compound; space group; system; method; remark; volume [Å³/atom]; experimental value
monoclinic ordered Sn0.25Ge0.75S; C2/m; -; DFT (PBEsol); -; 20.1; -
rhombohedral BaTiO3; R3m; biaxially strained by -3% in the (0001) plane; rigid-ion Morse (force field); doubtful; 12.2; unstrained BaTiO3 (R3m): volume 12.84 Å³/atom (diffraction)
trigonal In3PAs2; P3m1; -; DFT-LDA; -; 26.7; -
Co3NiSb3As5; Pm; -; DFT (PBE); -; 17.8; -
rhombohedral In4AlP2Sb3; R3m; biaxially strained by +2.25% in the (0001) plane; MACE-MPA-0 (machine-learned potential); -; 31.5; -
tetragonal In5AlN6; P-4m2; -; DFT (PBEsol); -; 14.5; -
tetragonal ScInAl2N4; I-4; biaxially strained by -1% in the (001) plane; DFT (PBE); -; 12.7; -
monoclinic CdHg2S3; Cm; biaxially strained by -2% in the (100) plane; PBEsol+D3(BJ); -; 23.8; -
matlockite-type BiOI; -; -; PBE+D3(BJ); -; 24.3; volume 24.16 Å³/atom (diffraction)
tetragonal Ca4ZnO5; I4/mmm; +1.6% uniaxial strain parallel to [001]; DFT (PBE); -; 13.6; -
In2AlP3; P3m1; -; DFT (PBEsol); -; 23.7; -
tetragonal ScYN2; P4/mmm; -; DFT (PBE); -; 13.2; -